{"compound": "InLaSe2TeZn", "space_group": "Pm, monoclinic", "method": "PBEsol", "volume [Å³ per atom]": 30.3}
{"compound": "O4WY", "space_group": "Cmmm, orthorhombic", "system": "-1.5% (010) biaxial strain", "method": "r2SCAN", "volume [Å³ per atom]": 12.7}
{"compound": "Ag3CuSr4Zn2", "space_group": "Cm, monoclinic", "system": "-1% (001) biaxial strain", "method": "PET-OMat-S (machine-learned potential)", "volume [Å³ per atom]": 27.2}
{"compound": "silver tetracyanoborate", "space_group": "P-43m, cubic", "system": "+0.8% (001) biaxial strain", "method": "PET-OMat-S (machine-learned potential)", "volume [Å³ per atom]": 19.2}
{"compound": "MgAgAs-type ErNiSb", "method": "r2SCAN", "volume [Å³ per atom]": 20.7, "lab value": "volume = 20.55 Å³/atom (diffraction)"}
{"compound": "lithium hexafluorostannate", "space_group": "R3, rhombohedral", "method": "PBEsol+D3", "volume [Å³ per atom]": 11.8}
{"compound": "Ti3Pt3Ge2Si", "space_group": "Imm2", "method": "r2SCAN", "volume [Å³ per atom]": 17.3}
{"compound": "MoSe8Ti2Zr", "space_group": "C2/m, monoclinic", "system": "-1.5% (100) biaxial strain", "method": "rVV10", "volume [Å³ per atom]": 22.6}
{"compound": "C5H4N2O2", "space_group": "P2_1/m, monoclinic", "system": "at p = 2 GPa", "method": "HSE06+D3(BJ)", "volume [Å³ per atom]": 8.8, "lab value": "C5H4N2O2 (P21/m) at ambient pressure: volume = 10.17 Å³/atom (293 K, diffraction)"}
{"compound": "Bi2Ga3P", "space_group": "P4/mmm, tetragonal", "method": "PET-OMAD-S (machine-learned potential)", "volume [Å³ per atom]": 21.9}
{"compound": "Mn8Ge", "space_group": "I4/mmm", "method": "r2SCAN+rVV10", "volume [Å³ per atom]": 10.7}
{"compound": "HfSi6C7", "space_group": "Imm2", "method": "HSE06", "volume [Å³ per atom]": 11.0}
{"compound": "RuAl3", "space_group": "P63/mmc", "method": "HSE03", "volume [Å³ per atom]": 15.1}
{"compound": "post-perovskite magnesium metagermanate", "space_group": "Cmcm, orthorhombic", "system": "at p = 8 GPa", "method": "r2SCAN", "volume [Å³ per atom]": 8.8, "lab value": "MgGeO3 (C2/c) at ambient pressure: volume = 10.88 Å³/atom (293 K, diffraction)"}
{"compound": "BaBi4CaSr2Zn2", "space_group": "Cm, monoclinic", "method": "PBEsol", "volume [Å³ per atom]": 32.7}
{"compound": "CdSe2Te4Zn5", "space_group": "P3m1, trigonal", "method": "PET-MAD-S 1.6 (machine-learned potential)", "volume [Å³ per atom]": 27.6}